Simulation summary

formula, symmetry, theory, remark, result, measured
tetragonal Ti₁₅PbO₃₂, "P4̄m2, tetragonal", r2SCANh, -, magnetic moment per atom 0.00 Bohr magnetons per atom, -
α-lithium oxide, -, r2SCAN, -, high-frequency dielectric constant ε_∞ (r2SCAN) 2.74, electronic permittivity = 2.68 (infrared reflectivity)
NbIn15As16, I-43m, r2SCAN+rVV10, -, bulk modulus B_0 61 GPa, -
hexagonal ZnGdSi, "P6̄m2, hexagonal", r2SCAN+rVV10, -, modulus of rigidity (G) 71 GPa; E 170 GPa, -
Zr2PdGa3, Cm, the RPA on formation and cohesion (on r2SCAN's orbitals), -, atomisation energy per atom within the random phase approximation (RPA) 4.65 eV/atom, -
trigonal Ga₂ZnSc₃ (101̄2), "P3̄m1, trigonal", r2SCAN, -, surface formation energy 1.64 J/m², -
monoclinic InTbGe₂O₇, "C2, monoclinic", HSE06, 4f levels left out, calculated E_g 4.71 eV, -
hexagonal Co₄LaB, "P6/mmm, hexagonal", PBEsol, -, bulk modulus B_0 173 GPa, -